DFT results

DFT (PBE) gives monoclinic Lu$_2$Si$_2$O$_7$ (space group C2/m) (remark: without LO-TO splitting) a top zone-centre optical mode of 1061 cm-1.
PBE+U predicts that monoclinic Nb$_2$Mn$_3$O$_8$ (space group C2/c) has a length of lattice vector a of 9.351 angstrom, a lattice parameter b of 8.525 angstrom, a lattice parameter c of 9.757 angstrom and a lattice angle β of the conventional cell of 114.6 °.
HSE06@PBE predicts that In2PAs (space group F-43m) (-1.6% biaxial strain in the (001) plane) has a calculated E$_g$ of 0.82 eV.
DFT (PBE) predicts that trigonal SiWN$_2$ (space group P3m1) has an E$_{form}$ of -0.56 eV per atom.
DFT (r2SCAN) gives rhombohedral Bi$_2$CuLiS$_6$ (space group R3) (under biaxial strain of +2.4% in the (0001) plane) a density of electronic states g(E) within roughly 0.2 eV on either side of the Fermi level of 0.618 states/eV per atom.
DFT (PBE) gives tetragonal IrPd$_3$La$_2$Ge$_4$ (space group P4mm) a length of lattice vector a of 4.419 angstrom, a lattice parameter c of 10.07 angstrom, a ρ$_{calc}$ of 9.117 g/cm³ and an average nearest-neighbor distance of 2.666 angstrom.
DFT (PBEsol) gives Li2Zn3Te4 (space group P-43m) (+0.8% biaxial strain in the (111) plane) a calculated E$_g$ of 1.28 eV.
BLYP gives A15 GaV$_3$ an average volume per atom of 14.2 Å^3/atom.
DFT (r2SCAN) predicts that sphalerite (ZnS) has an average volume per atom of 19.5 Å^3/atom. Measurements on it find a volume of 20.51 Å³/atom (diffraction).
DFT (PBEsol) gives HgZnSeTe (space group R3m) an E$_{form}$ of -0.29 eV per atom.
LAK predicts that orthorhombic ordered Li$_2$Sn$_{0.5}$Si$_{0.5}$As$_2$ (space group Amm2) has a density of electronic states g(E) within roughly 0.2 eV on either side of the Fermi level of 0.227 states/eV per atom.
DFT (PBEsol) predicts that monoclinic NiPtCoFe (space group Pm) has a density of electronic states g(E) within roughly 0.4 eV on either side of the Fermi level of 1.087 states/eV per atom, a spin polarization near the Fermi level of -40.78 % and a highest spin magnetic moment among all atomic sites of 2.749 Bohr magnetons.
DFT (PBE) predicts that monoclinic Nb$_2$NPO (space group P2/m) has a density of electronic states g(E) within roughly 0.2 eV on either side of the Fermi level of 0.531 states/eV per atom.
DFT (PBEsol) predicts that low-cristobalite AlPO4 (space group C2221) (remark: doubtful: it includes the strain energy of another functional's geometry) has a total energy with respect to the P3121 structure of -0.39 meV atom⁻¹.
DFT-LDA gives tetragonal Cd$_3$SnSe$_2$Te$_2$ (space group P4mm) (under biaxial strain of +3% in the (001) plane) a density of electronic states g(E) within roughly 0.2 eV on either side of the Fermi level of 0.256 states/eV per atom, an energy relative to the unstrained structure of 16.62 meV atom⁻¹ and a mean biaxial stress (tension positive) of 3.410 GPa.
GW (G₀W₀@PBE) predicts that monoclinic GeSi$_2$O$_6$ (space group C2) (+3% uniaxial strain parallel to [100]) has a calculated direct band gap of 7.820 eV.
DFT (PBE) gives HfGeO4 (space group Cmmm) (+2% biaxial strain in the (001) plane) a m$_e$* of 0.35 m_e.
revPBE predicts that hexagonal Pt$_2$Si$_3$ (space group P6$_3$/mmc) (under biaxial strain of -1.5% in the (0001) plane) has a density of electronic states g(E) within roughly 0.2 eV on either side of the Fermi level of 0.306 states/eV per atom, an energy relative to the unstrained structure of 7.282 meV atom⁻¹ and a mean biaxial stress (tension positive) of -4.769 GPa.
DFT-LDA gives a 2D form of MoTe$_2$ (+1% in-plane uniaxial strain perpendicular to the shortest lattice vector) (remark: doubtful) a density of electronic states g(E) within roughly 0.2 eV on either side of the Fermi level of 0.233 states/eV per atom.
DFT (PBEsol) predicts that TiTa2MoAl8 (space group Imm2) has a density of electronic states g(E) within roughly 0.4 eV on either side of the Fermi level of 0.521 states/eV per atom.
HSE06@PBE predicts that w-BN (space group P6$_3$mc) (+1.6% equibiaxial strain in (10$\bar{1}$0), other strain components zero) has a calculated E$_g$ of 6.55 eV. Experiment gives unstrained BN (phase not stated) a band gap of 6.0 eV (indirect).
DFT (PBEsol) predicts that orthorhombic ordered BaCd$_{0.5}$Hg$_{0.5}$O$_2$ (space group Pmn2$_1$) has a m$_e$* of 0.30 m_e.
DFT (PBE) predicts that monoclinic Ta$_2$O$_5$ (space group Cm) (+3% uniaxial strain parallel to [001]) has a calculated direct band gap of 3.076 eV. When unstrained Ta2O5 (Amm2) is measured, the band gap is 4.0 eV (powder, diffuse reflectance).
SevenNet-l3i5 (machine-learned potential) predicts that orthorhombic ordered Ba$_{0.5}$Ca$_{0.5}$ZrO$_3$ (space group Pmm2) (remark: without LO-TO splitting) has a top zone-centre optical mode of 769 cm-1.